r2SCAN meta-GGA run on La4AsP2 (space group No. 122) finished: volume = 26.9 Å³ per atom
DFT (PBE) run on CsFe2F6 (space group Fd-3m) finished: net moment = 0.00 μB per atom
DFT (PBE) run on CsSnI3 (space group No. 62) finished: volume = 47.3 Å³ per atom [measured: volume = 43.59 Å³/atom (300 K, diffraction)]
r2SCAN+rVV10 run on Cs2RaCaI6 (space group No. 14) finished: density = 4.33 g/cm³, energy above competing phases = 47 meV/atom, cohesive energy = 3.28 eV/atom
DFT (PBE) run on 1T-NiTe2 (space group P-3m1) finished: volume = 23.3 Å³ per atom [measured: volume = 22.94 Å³/atom (diffraction)]
r2SCAN meta-GGA run on Nb9B2C8 (space group No. 166) finished: density = 7.63 g/cm³, energy above competing phases = 16 meV/atom, cohesive energy = 7.56 eV/atom, states at Fermi level = 0.37 per eV per atom
r2SCAN meta-GGA run on Ru2Rh (space group No. 194) finished: energy of formation = 0.00 eV per atom
r2SCAN meta-GGA run on EuAgBi (space group No. 194) finished: computed band gap = 0.00 eV